DFT results

ordered Cd0.5Zn0.5S (R3m, no. 160), keeping the CdZnSe2 lattice | PBEsol (remark: without LO-TO splitting) | highest Γ-point phonon frequency: 265 cm-1
epsilon-InSe (P-6m2, no. 187), +2% (0001) biaxial strain | PBE+D3(BJ) (remark: without LO-TO splitting) | highest Γ-point phonon frequency: 217 cm-1; vs lab value: unstrained InSe (P-6m2): highest zone-centre phonon = 226 cm⁻¹ (Raman scattering)
osbornite (TiN), uniaxial strain ε = -0.75% along [110] | PET-OMAD-S (machine-learned potential) (remark: without LO-TO splitting) | highest Γ-point phonon frequency: 540 cm-1
GaBAsSb (R3m, no. 160) | PET-MAD-S 1.6 (machine-learned potential) (remark: doubtful: it relaxed to a cell whose proportions differ from the given one's by over 8%; without LO-TO splitting) | highest Γ-point phonon frequency: 656 cm-1
In3Ga2AlN6 (Cm, no. 8) | GFN1-xTB (tight binding) (remark: without LO-TO splitting) | highest Γ-point phonon frequency: 480 cm-1
YInGa2O6 (R3, no. 146), keeping the ScInGa2O6 lattice | PBEsol (remark: without LO-TO splitting) | highest Γ-point phonon frequency: 683 cm-1
ZrS2, 2D sheet, isotropic in-plane strain of +2% | r2SCAN (remark: without LO-TO splitting) | highest Γ-point phonon frequency: 332 cm-1
NbRuCN (P3m1, no. 156) | MACE-MPA-0 (machine-learned potential) (remark: without LO-TO splitting) | highest Γ-point phonon frequency: 382 cm-1